Calculated properties

Within HSE06, Sb₂Ga₂PAs₃ in #25 is found to have a volume of 27.1 Å^3/atom. Within PBEsol, wurtzite CdS in P63mc (at 3 GPa) is found to have a volume of 23.8 Å^3/atom. In the lab, CdS (P63mc) at ambient pressure shows a volume of 25.12 Å³/atom (diffraction). La₃AlO in #221 was studied in PET-MAD-S 1.6 (machine-learned potential), where its volume equals 25.1 Å^3/atom. ScIn₂YN₄ in #12 was studied in MS0, where its volume equals 12.9 Å^3/atom. Within EAM (force field), W₂AuPd₃ in #25 (uniaxial strain ε = +2.4% along [001]) is found to have a volume of 16.5 Å^3/atom. Within r²SCAN+rVV10, TeSe₂ in #5 is found to have a volume of 28.8 Å^3/atom. Within r2SCAN, Pb₂Zn₂SSe₃ in #6 (remark: doubtful: it relaxed to a cell whose proportions differ from the given one's by over 8%) is found to have a volume of 25.8 Å^3/atom. WMo₂STe₂Se₃ in #8 was studied in rVV10, where its volume equals 22.7 Å^3/atom.